Calculated properties

r2SCAN+D3(BJ)-ATM predicts that the (100) surface of Mg2Zn3Se5 in I-4m2 (4.1 Å film) has a calculated lowest direct bandgap of 3.075 eV.
LDA gives Zn<sub>3</sub>SeTe<sub>2</sub> in P6<sub>3</sub>mc a calculated lowest direct bandgap of 0.540 eV.
LAK predicts that Li<sub>2</sub>CaI<sub>4</sub> in C2/m has a calculated lowest direct bandgap of 4.554 eV.
Experiment gives MoTe2 (P63/mmc) a smallest direct gap of 1.06 eV (roughly, as the A exciton's energy, at an unstated temperature, by spectroscopic ellipsometry, on exfoliated multilayer flakes). HISS+SOC gives a 2D slab of MoTe<sub>2</sub> in P-6m2 (3 layers thick) a calculated lowest direct bandgap of 1.145 eV and a harmonic mean of the directional hole effective masses of 0.414 m_0.